First-principles data

Within r²SCAN+rVV10, a 2D slab of alpha-tin monoselenide (3-layer) is found to have an ionization potential of 4.57 eV. As measured, SnSe (orthorhombic (GeS-type, Pnma)) has an ionisation energy of 4.92 eV ((100) face, XPS secondary cut-off).

Within PBE, the (11-20) surface of In2GaAlSb4 (R3m, no. 160) (slab thickness = 4.6 Å) is found to have a mean NN distance of 2.718 Å, a slab thickness between the outermost nuclei of 3.122 Å and a shortest interatomic distance of 2.645 Å.

Within SCAN, the (110) surface of KAg3Se2 (C2/m, no. 12) (slab thickness = 4.2 Å) is found to have a conduction band minimum below the vacuum level of 2.51 eV.

A sheet of SnPtS4 (C2/m) (2 layers) was studied in HSE06@PBE, where its calculated direct band gap equals 2.013 eV.

Within PBE, Gd substituting for Sc in rock-salt ScN (Fm-3m) (1 in 16) is found to have a ΔE_sub of 1.38 eV.

Within PBE+D3(BJ), Sb2SeSTe (Pm, no. 6) is found to have an atomic volume of 26.9 Å^3/atom.

A sheet of SnPtS2Se2 (P2/m) (1 layer) was studied in LDA, where its ionization potential equals 6.12 eV.

Within PBEsol, a neutral Va(Ti) center (site 2 of 3) in ZrTi3O8 (Pm, no. 6) (24-atom supercell) is found to have a net spin magnetization integrated over the cell of 2 Bohr magnetons.

Z-phase NbCrN was studied in PBEsol, where its lattice parameter a equals 2.995 Å, its unit cell dimension c equals 7.269 Å, its theoretical density equals 8.093 g/cm^3, its mean NN distance equals 2.045 Å and its shortest interatomic distance equals 2.001 Å. Experimentally, it has a = 3.037, c = 7.391 Å (Z-phase).

The (10-10) surface of alpha-mercuric sulfide (slab thickness = 4.8 Å) was studied in PBEsol (remark: doubtful: a label or description may not fit the structure that was computed), where its slab thickness between the outermost nuclei equals 4.028 Å.

Within r²SCAN, a sheet of Bi2Sb4Se3Te6 (C2/m) (1 layer) is found to have a CBM effective mass of 0.12 m₀.

Within MS2, the (100) surface of FeTeSe (Pmn2_1, no. 31) (slab thickness = 7.5 Å) (remark: doubtful) is found to have a conduction band minimum below the vacuum level of 4.83 eV.

A Bi(Sn) center in SnGe2Te3 (Cm, no. 8) (1 out of 4) was studied in r²SCAN, where its lattice parameter a equals 7.802 Å, its unit cell dimension b equals 4.288 Å, its unit cell dimension c equals 10.58 Å, its average distance from the dopant site to its 6 nearest neighbors equals 3.206 Å and its relative change in mean atomic volume equals -0.588 %.

The (11-20) surface of GaAlSb2 (R3m) (6.6 Å film) was studied in RPBE, where its ionization potential equals 4.68 eV.

Within PET-MAD-S 1.6 (machine-learned potential), TaNbN2 (P3m1, no. 156) is found to have a Voigt–Reuss–Hill shear modulus of 184.2 GPa, a Hill Young's modulus E_H of 446.9 GPa, an elastic constant C11 of 499.6 GPa, an elastic constant C12 of 186.6 GPa, an elastic constant C13 of 91.39 GPa and an elastic constant C33 of 599.6 GPa.

Within WC, the (0001) surface of beta-silicon nitride (slab thickness = 7.3 Å) is found to have an ionization potential of 5.80 eV.

Within revPBE, the (100) surface of HfO2 (hafnia) (P4_2/nmc, no. 137) (slab thickness = 3.6 Å) is found to have a calculated direct band gap of 3.991 eV. Experiment gives bulk HfO2 (phase not stated) a smallest direct gap of 5.9 eV.

Within PBE+D3, InSb3Te6 (Cm, no. 8) is found to have an atomic volume of 32.6 Å^3/atom.

CoFe3 (P4/mmm, no. 123) was studied in PBEsol, where its calculated energy gap equals 0.00 eV.

Within HSE06@PBE, the (0001) surface of beta-Ge3N4 (P63/m) (6.2 Å film) is found to have a calculated direct band gap of 2.405 eV.

Hg2ZnTe3 (Imm2, no. 44) was studied in PBE, where its lattice parameter a equals 4.589 Å, its unit cell dimension b equals 13.76 Å and its unit cell dimension c equals 6.505 Å.

Hg8SeSTe6 (Amm2) was studied in PBEsol, where its average nearest-neighbor distance around Se (CN = 4) equals 2.677 Å.

Within HSE06@PBE, the (100) surface of In2GaP3 (I-4m2, no. 119) (slab thickness = 6.1 Å) is found to have an ionization potential of 5.57 eV.

Within PBE, an In(Si) center (site 3 of 4) in HfZrTi2Si4 (Pm, no. 6) (x_In = 12.5%) is found to have an electronic density of states near the Fermi level (within about 0.4 eV) of 0.446 states/eV per atom.